We ran r2SCAN-L on cubic Laves phase Au2Na and found that its volume is 21 Å³ per atom. In experiments on Au2Na (Fd-3m), the volume is 20.16 Å³/atom (diffraction).
When orthorhombic ThY3 in Pnma, no. 62 is calculated with DFT-r2SCAN, the volume is 33 Å³ per atom.